IrRh2CoAl4 (R-3m, #166), (11-20) slab, 6.2-Å-thick slab by DFT (r2SCAN) -> net spin moment 0.14 μ_B/atom
TaNb2Ge6 (C222, #21) by DFT (r2SCAN) -> length of lattice vector a 4.975 Å, cell length b 8.622 Å, lattice parameter c 6.763 Å, density 9.187 g cm⁻³, mean nearest-neighbor separation 2.664 Å, average distance from Ge to its 10 nearest neighbors 2.792 Å
In4SbSe3 (I4/mmm, #139), neutral Se-site vacancy (site 1 of 2), supercell size: 32 atoms by DFT (PBEsol) -> density of states within about 0.4 eV of the Fermi energy 0.309 states/eV per atom
CoGe (Pnma, #62) by r2SCAN+rVV10 -> calculated band-gap energy 0.00 eV; vs experimental value: CoGe (P213): band gap = 0 eV (metallic, no gap)
Ti3Ta2Ge3 (P6_3/mcm, #193), neutral Ta-site vacancy, supercell size: 32 atoms by TM -> density of states within about 0.4 eV of the Fermi energy 0.698 states/eV per atom
ZnMoN2 (P6_3mc, #186), (11-20) slab, 5.8-Å-thick slab by optB88-vdW (remark: doubtful: it includes the strain energy of another functional's geometry) -> surface energy γ 2.67 J/m2
Ba3SiO5 (P-43m, #215), substitutional Al impurity at the Si site, 1 out of 4 by r2SCAN+D4 -> energy of substitution 2.62 eV
ordered In0.5Ga1.5Al2N3P (Cm, #8) by DFT (PBEsol) -> ΔH_mix relative to Ga2Al2N3P (Cmm2) and In2Al2N3P (Cmm2) 14.25 meV per atom
ordered PbS0.5Se0.25Te0.25 (Pm, #6), neutral Pb-site vacancy (next to 1 S, 4 Se and 1 Te), vs. pure elements, 32 atoms/cell by optB88-vdW -> E_form 2.50 eV
CoPd6Zn (P4/mmm, #123), neutral Co-site vacancy, supercell size: 32 atoms by DFT (PBEsol) -> density of states within about 0.4 eV of the Fermi energy 1.108 states/eV per atom, spin polarisation near the Fermi level -25.57 %, total spin moment per cell 9.112 Bohr magnetons, largest on-site spin moment 2.085 Bohr magnetons
Cr4AuGeC2 (P-6m2, #187), (11-20) slab, 4.3-Å-thick slab by DFT (r2SCAN) -> density of states within about 0.2 eV of the Fermi energy 0.546 states/eV per atom, spin polarisation near the Fermi level 7.20 %, largest on-site spin moment 2.550 Bohr magnetons
Hf2CuGe (P21/m), (010) surface, 5.6 Å film by r2SCAN+D3(BJ)-ATM -> vacuum work function 3.86 eV
TaNb4Si3 (I4/mcm), (100) surface, 10.0 Å film by DFT (PBEsol) -> vacuum work function 4.34 eV
Cu2NiSnO4 (P2/m), Co substituting for Cu (site 2 of 2), 12.5% Co by WC -> total spin moment per cell 10 Bohr magnetons, largest on-site spin moment 2.009 Bohr magnetons
Ru2Rh3Pt4 (C2/m, #12) by DFT (PBEsol) -> lowest zone-centre optic mode frequency (negative when imaginary) 114.9 cm^-1
Rb2WF4Cl2 (C2/m), (010) surface, 12.3 Å film by r2SCAN+SOC -> calculated smallest valence-to-conduction band gap at the same k-point 0.150 eV